- Sn2TaSe6 (P-3m1): r2SCAN+rVV10 density of states within about 0.2 eV of the Fermi level 0.257 states/eV per atom
- B2 YZn (Pm-3m): LDA (VWN) density of states within about 0.2 eV of the Fermi level 1.168 states/eV per atom, mean Fermi velocity 2.835 10⁵ m/s
- Cu2AgPt (R3m): r2SCAN meta-GGA density of states within about 0.2 eV of the Fermi level 0.322 states/eV per atom, mean Fermi velocity 9.302 10⁵ m/s
- MnP-type NiSi (Pnma), applied [010]–[100] shear of +4.5%: RPBE density of states within about 0.2 eV of the Fermi level 0.267 states/eV per atom
- FeNi (P2/m), applied [100]–[010] shear of +2.25%: DFT (PBE) density of states within about 0.2 eV of the Fermi level 0.817 states/eV per atom, spin polarisation near the Fermi level -60.07 %, largest spin moment on one atom 2.651 μB, energy relative to the unstrained cell 1.614 meV/atom, shear stress 1.988 GPa [measured: unstrained FeNi (alloy, Fm-3m): ordered moment 2.6 μB (for Fe, neutron diffuse scattering)]
- ZrMoSe2Te2, freestanding sheet: BLYP density of states within about 0.2 eV of the Fermi level 0.461 states/eV per atom, spin polarisation near the Fermi level 66.19 %, largest spin moment on one atom 1.927 μB
- Ag3LaSi2 (P6/mmm): r2SCAN meta-GGA density of states within about 0.2 eV of the Fermi level 0.385 states/eV per atom
- HfSnSe2Te2 (P3m1), on the lattice of HfPtSe2Te2: rVV10 density of states within about 0.2 eV of the Fermi level 0.269 states/eV per atom
- SnCu3 (P-6m2), lattice parameters set to Au3Sn values: r2SCAN meta-GGA density of states within about 0.2 eV of the Fermi level 0.348 states/eV per atom, mean Fermi velocity 10.19 10⁵ m/s
- YLa3N (Pm-3m): r2SCAN meta-GGA density of states within about 0.2 eV of the Fermi level 0.909 states/eV per atom
- IrLi (P-6m2): revTPSS density of states within about 0.2 eV of the Fermi level 0.632 states/eV per atom
- tetragonal PdBi2, -2.4% uniaxial deformation along [110]: LDA (VWN) density of states within about 0.2 eV of the Fermi level 0.403 states/eV per atom, mean Fermi velocity 8.941 10⁵ m/s
- SnZnHg3Pt3 (Pmm2): DFT-LDA density of states within about 0.2 eV of the Fermi level 0.318 states/eV per atom
- Fe2BiTiO6 (R3): revPBE density of states within about 0.2 eV of the Fermi level 0.727 states/eV per atom, spin polarisation near the Fermi level 23.56 %, largest spin moment on one atom 3.455 μB
- MoSi2-type Hf2Cu (I4/mmm), +2.4% uniaxial strain along [001]: DFT (PBE) density of states within about 0.2 eV of the Fermi level 0.503 states/eV per atom, mean Fermi velocity 3.933 10⁵ m/s, energy relative to the unstrained cell 3.306 meV/atom, uniaxial stress, positive in tension 2.384 GPa
- SnNi2Sc2Se (R3m): DFT (PBE) (remark: doubtful) density of states within about 0.2 eV of the Fermi level 0.095 states/eV per atom